At the DFT (PBEsol) level, InAlS3 (space group R3c) shows a softest optical mode frequency at q = 0 (negative if unstable) of 85.29 cm^-1, a direction-averaged optical dielectric constant of 8.309 and a mean long-wavelength refractive index of 2.883.
According to TPSS, RuCoNiAl3 (space group P-3m1) (P-3m1 configuration, 100% heteroatomic pairs) (remark: doubtful: it includes the strain energy of another functional's geometry) has a relative energy vs. P3m1 ordering of -1.527 meV atom⁻¹.
At the DFT (PBEsol) level, GeSe (space group P63/mmc) (+1.2% biaxial strain in the (10-10) plane) shows an average volume per atom of 21.8 Å³/atom. Measurements on unstrained GeSe (Pnma) find a volume of 22.57 Å³/atom (diffraction).
According to vdW-DF-C09, CsK3S2 (space group Fmmm) (remark: doubtful: it includes the strain energy of another functional's geometry) has an enthalpy of formation of -1.31 eV atom⁻¹.
At the DFT (PBEsol) level, Mg2Zn5Se2Te5 (space group R3m) shows an average volume per atom of 27.6 Å³/atom.
According to hybrid DFT (HSE06), KYO2 (space group P63/mmc) (under 10 GPa) has a computed lowest direct band-gap energy E_dir of 5.910 eV.
According to hybrid DFT (HSE06), CaGaAsO (space group P63mc) (+1.5% shear strain between [0001] and [1-100]) has a computed band gap of 2.43 eV.
According to WC, titania (TiO2) (space group I41/a) (keeping the NbO2 lattice) has an effective mass of electrons of 1.24 mₑ. In the lab, unstrained TiO2 (anatase, I41/amd) shows an electron mass of 1 m_e (approximate).